ScFeCo₄ (F4̄3m) by r2SCAN + SOC → spin magnetisation 1.41 T
TaFe₄Co (F4̄3m) by r2SCAN + SOC → spin magnetisation 1.58 T
YZrFe₄ (F4̄3m) by r2SCAN + SOC → spin magnetisation 0.86 T
Co₅PdSe₈ (F4̄3m) by r2SCAN + SOC → spin magnetisation 0.06 T
CuFeCr₄Se₈ (F4̄3m) by r2SCAN + SOC → spin magnetisation 0.29 T
Ni₃Zn (Pm3̄m) by r2SCAN + SOC → spin magnetisation 0.39 T
ZnTi2Se4 (Fd-3m) by r2SCAN + SOC → spin magnetisation 0.15 T
Zr₉Co₇In₁₄ (Fm3̄m) by r2SCAN + SOC → spin magnetisation 0.06 T
ScMn₂Ni₉ (P4/mmm) by r2SCAN + SOC → spin magnetisation 0.96 T
FeRuRhGe (F4̄3m) by r2SCAN + SOC → spin magnetisation 1.00 T
Fe₆NiGa₂ (Immm) by r2SCAN + SOC → spin magnetisation 1.75 T
BaCuTiS₃ (Cmcm) by r2SCAN + SOC → spin magnetisation 0.09 T
HfCo₄Ni (F4̄3m) by r2SCAN + SOC → spin magnetisation 1.03 T
Mn₃Fe (Cmcm) by r2SCAN + SOC → spin magnetisation 1.14 T
NbCo₅ (F4̄3m) by r2SCAN + SOC → spin magnetisation 1.22 T
Fe₁₅Pd (Pm3̄m) by r2SCAN + SOC → spin magnetisation 2.46 T
L21 Co₂MnSb by r2SCAN + SOC → spin magnetisation 1.31 T
Y₃Co₆Al₂ (Im3̄m) by r2SCAN + SOC → spin magnetisation 0.44 T
ZnMnCr₄S₈ (F4̄3m) by r2SCAN + SOC → spin magnetisation 0.32 T
L21 TiMnCo₂ by r2SCAN + SOC → spin magnetisation 1.17 T
NbFe₄Ni (F4̄3m) by r2SCAN + SOC → spin magnetisation 1.40 T
K₃Gd(PO₄)₂ (P2₁/m) by r2SCAN + SOC → spin magnetisation 0.41 T; vs observed: saturation moment per atom 0.4807 μB (powder, in a saturating field, 1.8 K, saturation of M(H) up to 7 T)
Ta2MnCo (Fm-3m) by r2SCAN + SOC → spin magnetisation 0.35 T
ZrVCo₄ (F4̄3m) by r2SCAN + SOC → spin magnetisation 1.07 T